First-principles data

With r²SCAN, we obtain for Ti$_3$Nb$_2$C$_2$N$_3$ [Imm2, No. 44] (-1.5% biaxial strain in the (001) plane) a cell length a of 3.025 Å, a unit cell dimension b of 4.276 Å, a lattice constant c of 15.60 Å, a D$_{calc}$ of 6.512 g/cm3, an average nearest-neighbor distance of 2.133 Å and a minimum first-shell coordination distance d$_{min}$ of C of 2.112 Å.
With PBEsol, we obtain for IrCo$_2$ [P$\bar{3}$m1, No. 164] (remark: not the ground state) a cell length a of 2.596 Å, a lattice constant c of 6.134 Å, a D$_{calc}$ of 14.39 g/cm3, an average nearest-neighbor distance of 2.474 Å, a minimum first-shell coordination distance d$_{min}$ of Ir of 2.596 Å and a maximum first-shell bond length around iridium of 2.597 Å.
Calculations on Ga$_3$SbS$_4$ [I4/mmm, No. 139] with r²SCAN yield a cell length a of 5.430 Å, a lattice constant c of 10.72 Å, a D$_{calc}$ of 4.826 g/cm3, an average nearest-neighbor distance of 2.663 Å, a minimum first-shell coordination distance d$_{min}$ of S of 2.624 Å and a maximum first-shell bond length around sulfur of 2.734 Å.
Calculations on ScInO$_3$ [R$\bar{3}$, No. 148] (-0.5% biaxial strain in the (0001) plane) with PBEsol yield a cell length a of 5.429 Å, a lattice constant c of 15.26 Å, a D$_{calc}$ of 5.313 g/cm3, an average nearest-neighbor distance of 2.063 Å, a minimum first-shell coordination distance d$_{min}$ of In of 2.178 Å and a maximum first-shell bond length around indium of 2.182 Å.
With PBE, we obtain for Ge$_3$Si$_3$N$_8$ [R$\bar{3}$m, No. 166] (+0.5% biaxial strain in the (0001) plane) a cell length a of 5.733 Å, a lattice constant c of 13.95 Å, a D$_{calc}$ of 5.199 g/cm3, an average nearest-neighbor distance of 1.859 Å, a minimum first-shell coordination distance d$_{min}$ of N of 1.791 Å and a maximum first-shell bond length around nitrogen of 2.007 Å.
With PBEsol, we obtain for Zr$_2$Ti$_2$VN$_5$ [R$\bar{3}$m, No. 166] (-0.8% biaxial strain in the (0001) plane) a cell length a of 3.037 Å, a lattice constant c of 37.68 Å, a D$_{calc}$ of 6.606 g/cm3, an average nearest-neighbor distance of 2.140 Å, a minimum first-shell coordination distance d$_{min}$ of V of 2.089 Å and a maximum first-shell bond length around vanadium of 2.089 Å.
With PBEsol, we obtain for NaH$_2$OCl [Cmcm, No. 63] (at 3 GPa) a cell length a of 7.719 Å, a unit cell dimension b of 7.946 Å, a lattice constant c of 8.067 Å, a D$_{calc}$ of 2.053 g/cm3, an average nearest-neighbor distance of 1.464 Å and a minimum first-shell coordination distance d$_{min}$ of O of 0.995 Å.
With PBEsol, we obtain for rocksalt rubidium bromide [Fm$\bar{3}$m, No. 225] a cell length a of 6.848 Å, a D$_{calc}$ of 3.421 g/cm3, an average nearest-neighbor distance of 3.424 Å and a shortest interatomic distance involving Rb of 3.424 Å. Measurements on RbBr (Fm-3m) find a = 6.85 Å and a density of 3.35 g/cm³ (cubic, 298 K).
With PBE+D3(BJ), we obtain for kochkarite (PbBi4Te7) [P-3m1] a cell length a of 4.416 Å, a lattice constant c of 23.87 Å, a D$_{calc}$ of 7.975 g/cm3, an average nearest-neighbor distance of 3.121 Å, a minimum first-shell coordination distance d$_{min}$ of Pb of 3.211 Å and a maximum first-shell bond length around lead of 3.211 Å. Experiment gives PbBi4Te7 (P-3m1) a = 4.455, c = 24.155 Å (hexagonal layered, alternating Bi2Te3 and PbBi2Te4 blocks, 300 K, powder XRD) and a density of 7.89 g/cm³ (kochkarite, calculated from X-ray cell).
With PBE, we obtain for Co$_3$RhAl$_4$ [Im$\bar{3}$m, No. 229] a cell length a of 5.793 Å, a D$_{calc}$ of 6.622 g/cm3, an average nearest-neighbor distance of 2.508 Å, a minimum first-shell coordination distance d$_{min}$ of Al of 2.508 Å and a maximum first-shell bond length around aluminum of 2.508 Å.
Calculations on InAl2As3 [P3m1] (-3% biaxial strain in the (0001) plane) with r²SCAN yield a cell length a of 3.989 Å, a lattice constant c of 10.26 Å, a D$_{calc}$ of 4.624 g/cm3, an average nearest-neighbor distance of 2.459 Å, a minimum first-shell coordination distance d$_{min}$ of In of 2.547 Å and a maximum first-shell bond length around indium of 2.626 Å.
With PBE+D3(BJ), we obtain for Cd$_2$PI [R3m, No. 160] (-0.5% biaxial strain in the (0001) plane) a cell length a of 4.348 Å, a lattice constant c of 22.65 Å, a D$_{calc}$ of 5.141 g/cm3, an average nearest-neighbor distance of 2.600 Å, a minimum first-shell coordination distance d$_{min}$ of Cd of 2.452 Å and a maximum first-shell bond length around cadmium of 2.514 Å.
Calculations on LuLaRu$_6$Si$_4$ [P6/mmm, No. 191] (-3% biaxial strain in the (0001) plane) with r²SCAN yield a cell length a of 5.406 Å, a lattice constant c of 7.407 Å, a D$_{calc}$ of 9.146 g/cm3, an average nearest-neighbor distance of 2.530 Å, a minimum first-shell coordination distance d$_{min}$ of Si of 2.404 Å and a maximum first-shell bond length around silicon of 2.439 Å.
With r²SCAN, we obtain for Zr2SbN2 [I4/mmm] (at 2 GPa) a cell length a of 3.719 Å, a lattice constant c of 12.66 Å, a D$_{calc}$ of 6.303 g/cm3, an average nearest-neighbor distance of 2.368 Å and an average Sb-site bond length (22 nearest neighbors) of 3.629 Å.
Calculations on α-potassium carbonate with r²SCAN yield a cell length a of 5.741 Å, a lattice constant c of 6.829 Å, a D$_{calc}$ of 2.354 g/cm3, an average nearest-neighbor distance of 1.784 Å and a shortest interatomic distance involving K of 2.648 Å. In the lab, it shows a = 5.66 Å (α, 773 K). In the lab, K2CO3 (monoclinic, P21/c) shows a density of 2.428 g/cm³.
Calculations on In$_3$Ga$_2$AlN$_6$ [P3m1, No. 156] with PBEsol yield a cell length a of 3.340 Å, a lattice constant c of 16.44 Å, a D$_{calc}$ of 6.219 g/cm3 and an average nearest-neighbor distance of 1.990 Å.
Calculations on Sn5S2SeTe2 [I4mm] (at 6 GPa) with PBE yield a cell length a of 4.195 Å, a lattice constant c of 29.70 Å, a D$_{calc}$ of 6.301 g/cm3, an average nearest-neighbor distance of 2.835 Å, a minimum first-shell coordination distance d$_{min}$ of Te of 2.965 Å and a maximum first-shell bond length around tellurium of 3.120 Å.
Calculations on Sc$_4$Se$_3$Te$_3$ [C2, No. 5] with PBEsol yield a cell length a of 11.48 Å, a unit cell dimension b of 6.757 Å, a lattice constant c of 6.946 Å, a D$_{calc}$ of 5.275 g/cm3, an average nearest-neighbor distance of 2.715 Å and a ∠(a, c) of the conventional cell of 111.0 degrees.
With PBEsol, we obtain for Sr$_2$BiNbO$_6$ [I4/m, No. 87] (at 2.5 GPa) a cell length a of 5.801 Å, a lattice constant c of 8.523 Å, a D$_{calc}$ of 6.636 g/cm3, an average nearest-neighbor distance of 2.127 Å, a minimum first-shell coordination distance d$_{min}$ of Sr of 2.570 Å and a maximum first-shell bond length around strontium of 2.570 Å.
With PBEsol, we obtain for InAlSb$_2$ [P$\bar{4}$m2, No. 115] a cell length a of 4.487 Å, a lattice constant c of 6.323 Å, a D$_{calc}$ of 5.026 g/cm3 and an average nearest-neighbor distance of 2.716 Å.
Calculations on Hf3SiO8 [Immm] (Immm order) with r²SCAN yield a cell length a of 6.175 Å, a unit cell dimension b of 6.563 Å, a lattice constant c of 6.627 Å, a D$_{calc}$ of 8.552 g/cm3 and an average nearest-neighbor distance of 1.908 Å.
Calculations on MgCo$_3$Ti$_4$O$_{12}$ [Im$\bar{3}$, No. 204] with PBE+U yield a cell length a of 7.465 Å.
With PBEsol, we obtain for HfZr$_2$Nb$_2$N$_5$ [Cm, No. 8] (-3% uniaxial strain along [010]) a cell length a of 10.63 Å, a unit cell dimension b of 3.061 Å, a lattice constant c of 7.875 Å, a D$_{calc}$ of 9.264 g/cm3, an average nearest-neighbor distance of 2.187 Å and a minimum first-shell coordination distance d$_{min}$ of Hf of 2.154 Å.
With LDA, we obtain for HZO (HfZrO$_4$) [P$\bar{4}$m2, No. 115] (+0.75% biaxial strain in the (001) plane) a cell length a of 3.571 Å, a lattice constant c of 5.080 Å, a D$_{calc}$ of 8.554 g/cm3, an average nearest-neighbor distance of 2.070 Å, a minimum first-shell coordination distance d$_{min}$ of Hf of 2.064 Å and a maximum first-shell bond length around hafnium of 2.320 Å.